First-principles data

NbAl3O7 (Pnma) was studied in DFT-LDA, where its harmonic mean of the directional hole effective masses equals 3.334 m₀. Within TPSS, OsBaGeO6 (P312) (remark: doubtful: the gap is so narrow that the bands may be crossed or inverted) is found to have a calculated lowest direct bandgap of 0.216 eV. Within DFT (PBEsol), a 2D sheet of AgF (-1% biaxial strain in its plane) is found to have a calculated energy gap of 0.0 eV. Within DFT-LDA, CoFeCaC2 (I-4m2) is found to have a N(E) within ~0.2 eV of EF of 0.402 states/eV per atom. VBAsO (P4/nmm) was studied in DFT (PBEsol), where its atomic volume equals 13 A^3/atom. Pb2InPd2RuMg3 (Amm2) was studied in DFT (PBEsol), where its softest optical mode frequency at q = 0 (negative if unstable) equals 66.91 cm-1. Within r2SCAN+rVV10, ZnRh4Sc2Ge (R-3m) is found to have a N(E) within ~0.2 eV of EF of 0.134 states/eV per atom. LaNaK2F6 (I4/m) (-0.75% biaxial strain in the (001) plane) was studied in DFT (PBEsol), where its calculated lowest direct bandgap equals 6.339 eV. Within PBEsol+SOC, MnAl2Ge (Cmcm) (spins alternating (001) planes) is found to have a largest on-site spin moment of 0.744 μ_B, a maximum magnitude of the site-projected orbital moment of 0.007 μ_B and a total energy relative to the ferromagnetically initialized calculation of -4.03 meV per Mn atom. Within mBEEF, ordered Zr0.5Ti0.5Te2 (P2/m) (+1.2% biaxial strain in the (100) plane) (remark: doubtful: the average over energy may be far from the value at the Fermi level itself, and can even change the other way) is found to have a N(E) within ~0.2 eV of EF of 0.303 states/eV per atom. Within DFT (PBEsol), lonsdaleite (C) (P63/mmc) is found to have an energy relative to the C2/m phase of -193.0 meV/atom. PbSrO3 (R-3c) (on the lattice of SrTiO3) was studied in HISS, where its calculated energy gap equals 3.5 eV. When unstrained PbSrO3 (Pnma) is measured, the band gap is 1.76 eV (optical). CI3F3Si (C2/m) was studied in HSE06+BSE, where its binding energy of the lowest zero-momentum exciton equals 1.826 eV. Ag6Cu (R-3) was studied in hybrid DFT (HSE06), where its K0 equals 91 GPa. Ag3GeF7 (R3m) was studied in PET-MAD-S 1.6 (machine-learned potential), where its C44 equals 16.99 GPa, its ν_VRH equals 0.387, its longitudinal acoustic velocity (polycrystalline average) equals 3.748 km s⁻¹, its transverse acoustic velocity vT in polycrystalline form equals 1.612 km s⁻¹ and its θD from the mean sound velocity equals 230.1 K. Within hybrid DFT (HSE06), KYIn2Cl6 (R3) (R3 order with 60% unlike pairs) (remark: doubtful: a label or description may not fit the structure that was computed) is found to have an energy per atom referenced to the R3-ordered phase with 100% unlike pairs of 6.042 meV/atom. ordered Hg0.5Zn0.5Se (Ima2) was studied in Stillinger-Weber (force field), where its energy relative to the ordered R3m structure equals -3.390 meV/atom. Na2SiS3 (C2/m) was studied in DFT (r2SCAN), where its atomic volume equals 22 A^3/atom. Cu3NiTi4 (Pmm2) was studied in PET-OMat-S (machine-learned potential), where its G_VRH equals 61.13 GPa, its modulus of elasticity (Hill average) equals 158.9 GPa, its ν_VRH equals 0.299, its longitudinal acoustic velocity (polycrystalline average) equals 5.740 km s⁻¹, its transverse acoustic velocity vT in polycrystalline form equals 3.072 km s⁻¹ and its θD from the mean sound velocity equals 422.6 K. Ga2CoSSe3 (P1) was studied in LDA+U (remark: not the ground state), where its net spin moment equals 0.4 Bohr magnetons per atom. Ni2W (Cmcm) (+1% biaxial strain in the (001) plane) was studied in DFT (PBEsol), where its N(E) within ~0.2 eV of EF equals 0.734 states/eV per atom, its energy relative to the unstrained structure equals 3.814 meV/atom and its mean in-plane stress σ∥ (positive = tensile) equals 5.216 GPa. LuB12 (Fm-3m) was studied in HISS, where its atomic volume equals 8 A^3/atom. Within AK13, BaKP (F-43m) is found to have a ⟨ε∞⟩ of 4.610, a long-wavelength refractive index n∞ averaged over polarisation directions of 2.147 and an optical anisotropy Δn (ne − no) of 0.000. Hf2CaSrO6 (Pmn2_1) was studied in hybrid DFT (HSE06), where its calculated lowest direct bandgap equals 6.056 eV.